DFT results

Compound & Symmetry & Case & Theory & Remark & Calculated band gap [eV] & experiment \\
\hline
Ge$_{2}$Bi$_{2}$Se$_{2}$Te$_{3}$ & Cm, No. 8 & - & HSE06@PBE & doubtful: the k-points may have missed a band edge, or a crossing of bands & 0.38 & - \\
Mg6As3P & R-3m & - & HSE06 & - & 1.33 & - \\
Zn$_{3}$Mn & P6$_{3}$/mmc, No. 194 & - & PBE & - & 0.00 & - \\
InGaSe2 & P63mc & sheet, 3 layers & r2SCAN+D4 & - & 1.20 & - \\
titanium monosilicide(010) surface & Cmmm, No. 65 & 10.5 Å thick film & LDA & - & 0.00 & bulk TiSi (Pnma): band gap 0 eV (metallic, no gap) \\
rock-salt CaSe & Fm-3m & - & HSE06@PBE & - & 3.17 & band gap 3.85 eV (NaCl type, single crystal, 2 K, indirect, X conduction band to Gamma valence band) \\
InBP$_{2}$ & - & (11$\bar{2}$0) surface slab, ~7 Å thick, indexed on the ordered crystal's axes, outermost P replaced by Sb & HSE06+D3(BJ) & - & 0.99 & - \\
MoBaS$_{4}$(001) surface & I4$_{1}$/a, No. 88 & 16.2 Å thick film & HSE06@PBE & - & 2.15 & - \\
zirconium digermanide(010) surface & Cmcm, No. 63 & 14.9 Å thick film & PBE & - & 0.00 & bulk ZrGe2 (oC12 (ZrSi2), Cmcm): band gap 0 eV (a metal, no gap) \\
Li2PdAl & F-43m & (110) surface, 10.8 Å film & PBE & - & 0.00 & - \\
cesium triiodide(001) surface & Pnma, No. 62 & 5.0 Å thick film & PBE & - & 2.11 & bulk CsI3 (Pnma): band gap 1.79 eV (single crystal) \\
AlInN$_{2}$ & P3m1, No. 156 & - & HSE06 & - & 1.98 & Al0.5In0.5N (alloy, wurtzite, P63mc): optical gap 2.56 eV (film, sputtered on sapphire, degenerate n-type 10^20-10^21 cm-3, Burstein-Moss shifted) \\
titanium dioxide-II(100) surface & Pbcn, No. 60 & 11.3 Å thick film & PBE0 & - & 4.84 & TiO2 (Pbcn): optical gap 3.18 eV (nanostructure, roughly, taken as an indirect gap, at an unstated temperature, by EELS and diffuse reflectance, on a nanocrystalline powder) \\
Ga$_{2}$SeS & P$\bar{3}$m1, No. 164 & two-dimensional crystal, 1 monolayer & PBE+D3(BJ) & - & 2.26 & - \\
C40 chromium disilicide & P6$_{2}$22, No. 180 & - & HSE06 & - & 1.40 & band gap 0.35 eV (C40, single crystal) \\
Zn$_{2}$CdMg$_{2}$Te$_{5}$(010) surface & Imm2, No. 44 & 8.9 Å thick film & PBEsol & - & 1.91 & - \\
GaRbF$_{4}$(100) surface & I$\bar{4}$m2, No. 119 & 3.7 Å thick film & HSE06@PBE & - & 6.79 & - \\
FeTaP(001) surface & Pnma, No. 62 & 10.3 Å thick film & PBEsol & doubtful & 0.00 & - \\
3C-SiC & F-43m & (110) surface, 6.2 Å film, hydrogen-capped & GLLB-SC & - & 4.13 & bulk SiC (3C, F-43m): band gap 2.3 eV (indirect) \\
MoSeTe & Cm, No. 8 & two-dimensional crystal, 1 monolayer & HSE06 & - & 1.85 & - \\
tetragonal barium peroxide(110) surface & I4/mmm, No. 139 & 10.7 Å thick film & HSE06@PBE & doubtful: the cell, or its vacuum, may be too small for this result & 3.72 & - \\
SnGeTe$_{2}$(010) surface & Cm, No. 8 & 8.6 Å thick film & LDA & - & 0.55 & - \\
rock-salt lanthanum arsenide(110) surface & - & 19.7 Å thick film & PBEsol & - & 0.00 & - \\
2H-barium manganite & P6$_{3}$/mmc, No. 194 & - & HSE06 & - & 2.81 & - \\
Al$_{2}$PAs(11$\bar{2}$0) surface & R3m, No. 160 & 3.9 Å thick film & HSEsol & - & 2.81 & - \\
magnesium metasilicate(001) surface & C2/m, No. 12 & 11.1 Å thick film & HSE06@PBE & - & 4.32 & bulk MgSiO3 (enstatite, Pbca): band gap 8.8 eV (300 K, normal-incidence specular reflectance) \\
scandium oxide & R$\bar{3}$c, No. 167 & - & HSE03 & - & 5.76 & Sc2O3 (Ia-3): band gap 6.0 eV (approximate) \\
B1 lead telluride(110) surface & - & 11.6 Å thick film & revPBE & - & 0.39 & bulk PbTe (Fm-3m): band gap 0.31 eV (direct) \\
SnGeO$_{4}$(010) surface & P2$_{1}$2$_{1}$2, No. 18 & 10.2 Å thick film & HSE06@PBE & - & 2.94 & - \\
Ruddlesden-Popper Ba2PbO4 & I4/mmm & (001) surface, 13.3 Å film & PBEsol & - & 1.58 & bulk Ba2PbO4 (tetragonal, I4/mmm): band gap 1.7 eV (powder) \\
nickel monosilicide & - & (100) surface slab, roughly 8 Å in thickness, outermost Si sites occupied by Al & PBEsol & - & 0.00 & - \\
Lu$_{2}$Y$_{2}$O$_{3}$S$_{3}$ & Pm, No. 6 & - & PBEsol0 & - & 3.84 & - \\